Calculated properties

r²SCAN gives AgNi3Ca2Sb4 (P-4m2) a mean Bader charge on calcium atoms of 1.44 e, a mean Bader charge on nickel atoms of -0.37 e, a mean Bader charge on silver atoms of -0.30 e and a mean Bader charge on antimony atoms of -0.37 e.

r²SCAN gives RhY3K3O8 (R-3m) a principal component of the electric field gradient at the rhodium site of -19.8 ×10²¹ V/m² and a ηQ(Rh) of 0.06.

r²SCAN predicts that ZnCeGeO (P4/nmm) has a mean Bader charge on cerium atoms of 2.00 e, a mean Bader charge on zinc atoms of 0.17 e, a mean Bader charge on germanium atoms of -0.89 e and a mean Bader charge on oxygen atoms of -1.28 e.

r2SCAN+U gives RhNi2Ag3O6 (C2/m) a mean Ag Bader volume of 15.8 Å3, a mean Ni Bader volume of 8.2 Å3, a mean Rh Bader volume of 10.5 Å3 and a mean O Bader volume of 10.3 Å3.

r²SCAN gives Ni2SeS (I-42d) an average volume per atom of 16.9 Å³ per atom.

r²SCAN predicts that Ga2ZnLa3 (P4/mmm) has an imaginary part of the dielectric constant due to interband transitions at 3 eV of 10 and an imaginary part of the dielectric constant due to interband transitions at 5 eV of 7.1.

r²SCAN gives Sc8C3O4N (R-3m) a principal component of the electric field gradient at the carbon site of 0.24 ×10²¹ V/m², a ηQ(C) of 0.20, a principal component of the electric field gradient at the nitrogen site of 0.76 ×10²¹ V/m², a ηQ(N) of 0.00, an absolute value of eQV_zz/h at the nitrogen nucleus of 0.376 MHz and a highest-frequency N NQR line of 0.282 MHz.

r²SCAN predicts that titania (TiO2) (Pnma) has an effective mass of holes in the b direction of 1.9 m0, a mh* along c of 3.9 m0 and a hole mass along the a-axis of 7.8 m0. In the lab, TiO2 (anatase, I41/amd) shows a hole mass of 0.8 m_e.

r2SCAN shifted to the HSE06 gap predicts that Li2ZnSiSe4 (Pc) has a refractive index extrapolated to infinite wavelength of 2.26, a high-frequency dielectric constant of 5.09, a n(589 nm) of 2.36, a Δn (long-wavelength limit) of 0.021, a Δn(589 nm) of 0.027 and a reciprocal dispersive power of 17.

r²SCAN gives Zn12Mg (I4/mmm) a density of electronic states at εF of 0.25 per eV per atom.

r²SCAN predicts that Pt2Pd7Ba3 (R-3m) has a mean imaginary dielectric constant ε₂ due to interband transitions at wavelengths of 800 to 2500 nm of 30.

r²SCAN predicts that Ti3PN2 (P63/mmc) has an E_form of -1.65 eV atom⁻¹.

HSE predicts that tetragonal AuCsBr3 perovskite (I4/mmm) has a calculated bandgap of 0.74 eV. When it is measured, the band gap is 1.6 eV.

r²SCAN predicts that AuSb2As (Cm) has a free-carrier plasma energy without interband screening of 7.23 eV, a minimum principal-axis bare plasma energy ħω_p,min of 6.09 eV, a lowest plasmon energy of 15.96 eV, a plasmonic FOM (−Re ε/Im ε) at 633 nm of 0.45, a solar absorptance αs (opaque) of 25 % and a visible light transmittance of a 10 nm film of 12 %.

r²SCAN gives Zr4Pt2O (Fd-3m) an absorption cross section per particle volume (C_abs/V) for a small sphere immersed in water, 400 to 700 nm of 13 μm²/μm³ and an absorption cross section per particle volume (C_abs/V) for a small sphere immersed in water, 700 to 1350 nm of 5.3 μm²/μm³.

r²SCAN predicts that the 121Sb Mössbauer parameters of InPt2Zr2Sb (I-42d) has an isomer shift at Sb nuclei (InSb standard) of 2.16 mm/s, an e²qQ for Sb of -0.82 mm/s, a principal component of the electric field gradient at the antimony site of 1.86 ×10²¹ V/m² and a ηQ(Sb) of 0.00.

r2SCAN+rVV10 gives Cs3OCl (Pnma) an average volume per atom of 33.2 Å³ per atom. When Cs3OCl (Pnma) is measured, the volume is 34.30 Å³/atom (diffraction).

r2SCAN+rVV10 gives ThCu2Sr2Se5 (C2/m) a centre of gravity of the occupied Se 4p states with respect to the top of the valence band of -2.85 eV.

r2SCAN shifted to the HSE06 gap+SOC gives BiTl2P2S7 (C2/c) a calculated blueshift of the absorption onset from the bandgap of 0.08 eV, a direct absorption edge (α = 10 μm⁻¹) of 2.62 eV, an absorption coefficient at 589 nm from direct transitions of 0.00 per μm and a η_max of an ideal 0.5 μm thick solar cell (direct transitions only) of 14.7 %.

r²SCAN gives La2Pd4InSb3 (P-4m2) a number of electrons in occupied 5d states per La atom of 2.1, an occupied La 5d band center relative to the Fermi level of -2.32 eV, a number of electrons in occupied 4f states per La atom of 0.2, an occupied La 4f band center relative to the Fermi level of -1.71 eV, a number of electrons in occupied 4d states per Pd atom of 9.3 and an occupied Pd 4d band center relative to the Fermi level of -3.38 eV.

r2SCAN+rVV10 predicts that Al2SrTe2Se2 (Cccm) has an electron effective mass m* of 0.44 m0.

r2SCAN+rVV10 gives Bi2Mg (Cmcm) a principal component of the electric field gradient at the magnesium site of -0.91 ×10²¹ V/m², a ηQ(Mg) of 0.89, an absolute value of eQV_zz/h at the magnesium nucleus of 4.39 MHz and a highest-frequency Mg NQR line of 1.18 MHz.

r2SCAN+U gives MnK2Cl2F2 (I4/mmm) a mean K Bader volume of 19.1 Å3, a mean Mn Bader volume of 10.4 Å3, a mean Cl Bader volume of 32.8 Å3 and a mean F Bader volume of 15.0 Å3.

r2SCAN+rVV10 gives Rb2TlSb (P21/m) a density-of-states mass of conduction electrons of 1.1 m0, a CB effective density of states at 300 K of 2.8e+19 per cm³, an energy separation to the next conduction band of 0.27 eV, a hole effective mass of 1.2 m0, a hole DOS effective mass of 3.4 m0 and an effective density of states in the valence band at 300 K of 1.5e+20 per cm³.